Within r2SCAN with the coupling to phonons, Ag₇SeTl (P4/nmm) is found to have an electronic specific heat coefficient γ calculated with r2SCAN of 7.80 mJ/(mol K²). As₄Cd₂Ge (Pnma) was studied in r2SCAN+rVV10, where its calculated density equals 5.83 g/cc, its energy relative to the most stable decomposition products equals -2 meV per atom and its E_coh per atom equals 2.84 eV/atom. Within r²SCAN, VZn₅ (Cmmm) is found to have a calculated density of 7.41 g/cc, an energy relative to the most stable decomposition products of 24 meV per atom, an E_coh per atom of 2.04 eV/atom and a density of states at the Fermi energy of 0.32 per eV per atom. DyCoO₃ (dysprosium cobaltite) (R3̄c) was studied in r²SCAN, where its V/N equals 10 Å^3/atom. In experiments on DyCoO3 (Pnma), the volume is 10.35 Å³/atom (diffraction). CrNa₂O₂ (P3̄m1) (wavelength: 633, thickness: 10) was studied in r2SCAN, for the best-conducting or the mean polarisation, where its energy of the first plasmon for the polarisation of highest conductivity or averaged over polarisations equals 2.29 eV. N₁₆W₄Y₇Zr (P1̄) was studied in r2SCAN, quasi-harmonic to first order, where its average linear CTE at 300 K (r2SCAN) equals 5.9 ×10⁻⁶ K⁻¹, its mean αL (r²SCAN, 300–1000 K) equals 6.9 ×10⁻⁶ K⁻¹, its mode-averaged Grüneisen parameter at 300 K calculated with the r²SCAN functional equals 1.15 and its constant-volume thermal pressure coefficient at 300 K from the r2SCAN functional equals 2.36 MPa/K. Te3Se4 (R-3m) was studied in r2SCAN+rVV10, where its signed spin polarisation of the current (majority +, minority −) equals 0.00 %, its root mean square Fermi velocity equals 12.20 10⁵ m/s, its ωp,min over all directions equals 7.81 eV, its ρ × λ equals 7.4 10⁻¹⁶ Ω m², its ρλ figure of merit along the optimum axis equals 6.7 10⁻¹⁶ Ω m² and its product of bulk resistivity and mean free path along the least favourable axis equals 9.8 10⁻¹⁶ Ω m². Within HSE06, AlO₄Rb₅ (P2₁/c) is found to have a computed minimum direct band gap of 2.98 eV. scheelite-type lithium scandium tetrafluoride (temperature: 300) was studied in HSE06, where its c-axis lattice thermal conductivity at 300 K from the Boltzmann transport equation with HSE06 equals 4.38 W/m-K. rock-salt magnesium sulfide (temperature: 300) was studied in r2SCAN+rVV10, where its lattice thermal conductivity along the most conductive direction at 300 K (BTE, r2SCAN) equals 19.05 W/m-K, its mean κ_lat at 300 K with no phonon–isotope scattering (r2SCAN phonon BTE) equals 20.17 W/m-K, its 4-phonon to total scattering rate ratio for heat-carrying modes (phonon BTE, r2SCAN, 300 K) equals 20.3 %, its thermal-conductivity-weighted median phonon mean free path at 300 K from r2SCAN BTE calculations equals 20.4 nm, its lattice contribution to the thermal conductivity along a at 300 K (Boltzmann transport, r2SCAN functional) equals 19.05 W/m-K and its component of the lattice thermal conductivity tensor along b at 300 K (DFT-r2SCAN, BTE) equals 19.05 W/m-K. BaCu₂O₄ (Fmmm) was studied in r2SCAN+rVV10, where its computed band gap equals 1.0 eV. Within G0W0@r2SCAN, Al₃Ca₃Ge₃KO₁₄ (Cm) (gap: G0W0) is found to have a computed G0W0 direct quasiparticle gap of 6.43 eV. Within phonons at Γ and the response to a field (r2SCAN), As₃CsSn₃ (Pnma) (temperature: 900, bands: hse06, carriers: electrons, doping: 19) is found to have a static permittivity entered in the AMSET transport calculation of 13.1 and an effective polar-mode energy Epo of 12 meV. BCuSe₃Sr (P2₁) was studied in HSE06, where its magnetic moment per atom equals 0.0 μB/atom. Within r2SCAN+U, CoCr₄O₈Zn (F4̄3m) is found to have a ΔEf of -2.2 eV/atom. MoO₃ (molybdenum trioxide) (P2₁) was studied in r²SCAN, where its V/N equals 13 Å^3/atom. Experiment gives MoO3 (Pnma) a volume of 12.69 Å³/atom (diffraction). As₂Se₃ (arsenic triselenide) (C2) was studied in r2SCAN+rVV10, where its ΔEf equals -0.1 eV/atom. When As2Se3 (phase not stated) is measured, the formation enthalpy is -102.6 kJ/mol. Within r²SCAN, P₄Si₃ (C2/m) is found to have a V/N of 23 Å^3/atom. Within r²SCAN, LiInSeS (P3m1) is found to have a V/N of 20 Å^3/atom. CdTe2 (Pa-3) (temperature: 600, bands: hse06, doping: 19) was studied in Boltzmann transport with scattering in proportion to the density of states (r2SCAN's bands fitted to HSE06's, with spin-orbit coupling), where its Seebeck coefficient α at 600 K for 10¹⁹ cm⁻³ electron doping with relaxation time τ ∝ 1/DOS equals -362 μV K⁻¹ and its S (p = 10¹⁹ cm⁻³, T = 600 K, 1/τ ∝ DOS) equals 333 μV K⁻¹. Within r2SCAN with independent particles and HSE06's gap, at long wavelengths, Li6Zn2In4Ga8Se12S5 (P-3m1) is found to have a zero-frequency birefringence at the independent-particle level of 0.024 and a static refractive index in the independent-particle approximation of 2.58. Within Boltzmann equation in the hybrid HSE06, CrF₆Ga (R32) is found to have a fractional contribution of the wave-like channel to κph at T = 300 K (BTE, HSE06 force constants) of 9.50 % and an average fractional linewidth Γ/ω at T = 300 K from the HSE06 phonon BTE of 1.91 %. TlMnO2 (P-1) was studied in r²SCAN, where its magnetic moment per atom equals 0.0 μB/atom. Within r²SCAN, GaGeI₃Zn₂ (Pmm2) is found to have an incompressibility of 23 GPa.